{"compound": "orthorhombic HfTi2Mo", "space_group": "Immm", "method": "MACE-MPA-0 (machine-learned potential)", "remark": "without LO-TO splitting", "highest Γ-point phonon frequency [cm^-1]": 232}
{"compound": "zincblende SiGe", "system": "strained +1.2% in shear between [001] and [110]", "method": "GFN1-xTB (tight binding)", "remark": "without LO-TO splitting", "highest Γ-point phonon frequency [cm^-1]": 336, "experiment": "Si0.5Ge0.5 (diamond-type random alloy, Fd-3m): highest zone-centre phonon = 490 cm⁻¹ (film, 300 K, Raman scattering)"}
{"compound": "antiperovskite Mn4N", "space_group": "Pm-3m", "method": "PET-OMat-S (machine-learned potential)", "remark": "without LO-TO splitting", "highest Γ-point phonon frequency [cm^-1]": 612}
{"compound": "tetragonal InB3N4", "space_group": "P-4m2", "method": "GFN1-xTB (tight binding)", "remark": "without LO-TO splitting", "highest Γ-point phonon frequency [cm^-1]": 957}
{"compound": "cinnabar (mercury(II) sulfide)", "method": "r2SCAN+D3(BJ)", "remark": "without LO-TO splitting", "highest Γ-point phonon frequency [cm^-1]": 342, "experiment": "highest zone-centre phonon = 342 cm⁻¹ (Raman and infrared spectroscopy)"}
{"compound": "tetragonal Ag2TeI4", "space_group": "I4/m", "system": "(100) in-plane biaxial strain of -0.8%", "method": "PBEsol", "remark": "without LO-TO splitting", "highest Γ-point phonon frequency [cm^-1]": 146}
{"compound": "La2ZnHfO6", "space_group": "R-3", "method": "r²SCAN", "remark": "without LO-TO splitting", "highest Γ-point phonon frequency [cm^-1]": 714}
{"compound": "KLiCu2Br4", "space_group": "I222", "method": "r²SCAN", "remark": "without LO-TO splitting", "highest Γ-point phonon frequency [cm^-1]": 303}
{"compound": "tetragonal MgZn3Se4", "space_group": "P-4m2", "method": "SevenNet-l3i5 (machine-learned potential)", "remark": "without LO-TO splitting", "highest Γ-point phonon frequency [cm^-1]": 303}
{"compound": "L10 AuCu", "system": "+2% uniaxial deformation along [100], cell otherwise fixed", "method": "EAM (force field)", "remark": "without LO-TO splitting", "highest Γ-point phonon frequency [cm^-1]": 205}
{"compound": "cubic Cu6Zn2N", "space_group": "Fm-3m", "method": "PET-OMat-S (machine-learned potential)", "remark": "without LO-TO splitting", "highest Γ-point phonon frequency [cm^-1]": 503}
{"compound": "CaPdGa2Ge", "space_group": "I4mm", "method": "PBEsol", "remark": "without LO-TO splitting", "highest Γ-point phonon frequency [cm^-1]": 234}
{"compound": "tetragonal hafnium(IV) oxide", "space_group": "P42/nmc", "system": "(100) in-plane biaxial strain of +2.4%", "method": "r²SCAN", "remark": "without LO-TO splitting", "highest Γ-point phonon frequency [cm^-1]": 672, "experiment": "unstrained HfO2 (P21/c): highest zone-centre phonon = 773 cm⁻¹ (Raman scattering)"}
{"compound": "monoclinic BaSn2O3", "space_group": "C2/c", "system": "strained +0.75% in shear between [001] and [010]", "method": "PBEsol", "remark": "without LO-TO splitting", "highest Γ-point phonon frequency [cm^-1]": 597}
{"compound": "rhombohedral Al7P2Sb5", "space_group": "R3m", "method": "PBEsol", "remark": "without LO-TO splitting", "highest Γ-point phonon frequency [cm^-1]": 426}
{"compound": "triclinic TlHHfF6", "space_group": "P1", "method": "PBEsol", "remark": "without LO-TO splitting", "highest Γ-point phonon frequency [cm^-1]": 1571}
{"compound": "monoclinic WTi5", "space_group": "C2/m", "method": "PBEsol", "remark": "without LO-TO splitting", "highest Γ-point phonon frequency [cm^-1]": 252}
{"compound": "Rh3Sn", "space_group": "I4/mmm", "system": "-1% biaxial strain in the (100) plane", "method": "SevenNet-l3i5 (machine-learned potential)", "remark": "without LO-TO splitting", "highest Γ-point phonon frequency [cm^-1]": 186}
{"compound": "cubic ZrTaV4", "space_group": "F-43m", "method": "PET-OMat-S (machine-learned potential)", "remark": "without LO-TO splitting", "highest Γ-point phonon frequency [cm^-1]": 305}
{"compound": "orthorhombic LaScO3", "space_group": "Pnma", "system": "+2.4% uniaxial strain along [010], other dimensions held", "method": "r2SCAN+D3(BJ)-ATM", "remark": "without LO-TO splitting", "highest Γ-point phonon frequency [cm^-1]": 656}
{"compound": "orthorhombic Ti5Ge", "space_group": "Cmmm", "method": "r²SCAN", "remark": "without LO-TO splitting", "highest Γ-point phonon frequency [cm^-1]": 292}
{"compound": "BiGaO3", "space_group": "R-3", "method": "rVV10", "remark": "doubtful: it relaxed to a cell whose proportions differ from the given one's by over 8%; without LO-TO splitting", "highest Γ-point phonon frequency [cm^-1]": 635}
{"compound": "cubic Sc2AuCu", "space_group": "Fm-3m", "method": "SevenNet-l3i5 (machine-learned potential)", "remark": "without LO-TO splitting", "highest Γ-point phonon frequency [cm^-1]": 215}
{"compound": "orthorhombic Ta2MoO8", "space_group": "Cmm2", "method": "PBEsol", "remark": "without LO-TO splitting", "highest Γ-point phonon frequency [cm^-1]": 952}
{"compound": "hexagonal CaCuAl", "space_group": "P-6m2", "method": "PET-OMat-S (machine-learned potential)", "remark": "doubtful: it relaxed to a cell whose proportions differ from the given one's by over 8%; without LO-TO splitting", "highest Γ-point phonon frequency [cm^-1]": 257}
{"compound": "tetragonal Nb2RuNi", "space_group": "P4/mmm", "method": "BEEF-vdW", "remark": "without LO-TO splitting", "highest Γ-point phonon frequency [cm^-1]": 246}
{"compound": "orthorhombic ZrMo2Si6", "space_group": "C222", "method": "PBEsol", "remark": "without LO-TO splitting", "highest Γ-point phonon frequency [cm^-1]": 412}
{"compound": "tetragonal Al5P3As2", "space_group": "I-4m2", "method": "r²SCAN", "remark": "without LO-TO splitting", "highest Γ-point phonon frequency [cm^-1]": 471}
{"compound": "orthorhombic GaAlNSb", "space_group": "Pmn21", "method": "PBEsol", "remark": "without LO-TO splitting", "highest Γ-point phonon frequency [cm^-1]": 643}
{"compound": "monoclinic TiClBr3", "space_group": "Cc", "method": "r2SCAN+D3(BJ)", "remark": "without LO-TO splitting", "highest Γ-point phonon frequency [cm^-1]": 426}
{"compound": "trigonal In4P2AsSb", "space_group": "P3m1", "method": "LDA", "remark": "without LO-TO splitting", "highest Γ-point phonon frequency [cm^-1]": 319}
{"compound": "orthorhombic BaPb2S3", "space_group": "Immm", "method": "PET-OMat-S (machine-learned potential)", "remark": "without LO-TO splitting", "highest Γ-point phonon frequency [cm^-1]": 212}